Simulation summary

Q: What does MACE-MPA-0+D3(BJ) (machine-learned potential) give for monoclinic Bi₂Se₂Te in Cm, #8?
A: The V/N is 30 A^3/atom.
Experimentally, Bi2Se2Te (R-3m) has a volume of 29.43 Å³/atom (diffraction).

Task: estimate the SevenNet-l3i5 (machine-learned potential) result for trigonal Nb₂V₂CN₃ in P3m1, #156.
Answer: V/N 10 A^3/atom

Q: What does rev-vdW-DF2 give for monoclinic HfVSe₃Te in Pm, #6 (remark: doubtful: the cell isn't fully relaxed)?
A: The V/N is 24 A^3/atom.

Task: estimate the hybrid DFT (HSE06) result for monoclinic Sc₆Co₃As₂P in C2, #5.
Answer: V/N 17 A^3/atom

Task: estimate the PET-OMat-S (machine-learned potential) result for Y2CrFe3Co2C2 in Fmmm.
Answer: V/N 12 A^3/atom

Q: What does DFT-PBEsol give for Fe6GaGe in P4/mmm?
A: The V/N is 11 A^3/atom.

Task: estimate the rev-vdW-DF2 result for tetragonal antimony oxysulfide (Sb₂OS₂) in P4/nmm, #129.
Answer: V/N 20 A^3/atom
When Sb2OS2 (P-1) is measured, the volume is 21.36 Å³/atom (diffraction).

Q: What does hybrid DFT (HSE06) give for orthorhombic ScMo₂AlIn₃ in Fmm2, #42?
A: The V/N is 19 A^3/atom.

Task: estimate the DFT-PBEsol result for RuAsSe in P21/c.
Answer: V/N 17 A^3/atom

Task: estimate the DFT (LDA) result for anti-CdCl2-type yttrium hypocarbide.
Answer: V/N 22 A^3/atom
Experiment gives Y2C (R-3m) a volume of 22.71 Å³/atom (diffraction).

Task: estimate the DFT-PBEsol result for hexagonal Sc₃FeIn₃Ge₂ in P-62m, #189.
Answer: V/N 19 A^3/atom

Task: estimate the MS1 result for B2 PtAl in Pm-3m.
Answer: V/N 14 A^3/atom